DFT results

formula, symmetry, theory, remark, formation energy per atom [eV/atom], expt.
AgCuSn2, Pmm2, PBE, doubtful: it includes the strain energy of another functional's geometry, 0.2, -
rhombohedral Ni1 Pt1, No. 166, r2SCAN, doubtful: it includes the strain energy of another functional's geometry, -0.1, "Ni1 Pt1 (P4/mmm): formation enthalpy -19 kJ/mol (298 K, calorimetry)"
hexagonal Ce1 Cu2 La1 Sn2, No. 187, r2SCAN, doubtful: it includes the strain energy of another functional's geometry, -0.6, -
monoclinic Co3 Cu1 Ni4, No. 10, PBE, -, 0.1, -
cubic perovskite PbSnO3, Pm-3m, PBE, -, -1.3, -
tetragonal Mg1 Se2 Sr1, No. 123, AM05, -, -1.5, -
trigonal C3 Ge5, No. 156, PBE, doubtful: it includes the strain energy of another functional's geometry, 0.5, -
rhombohedral Al3 As3 In2 P2, No. 160, r2SCAN, -, -0.5, -
rhombohedral Al2 Ga1 In2 Sb5, No. 160, PBE, doubtful: it includes the strain energy of another functional's geometry, -0.1, -
monoclinic Al1 As4 Ga3, No. 7, MS2, doubtful: it includes the strain energy of another functional's geometry, -0.4, -
trigonal Au2 Bi1 Cu1 In1, No. 156, PBE, -, 0.0, -
rhombohedral As4 Ga4 In1 Sb1, No. 160, MACE-MPA-0 (machine-learned potential), -, -0.3, -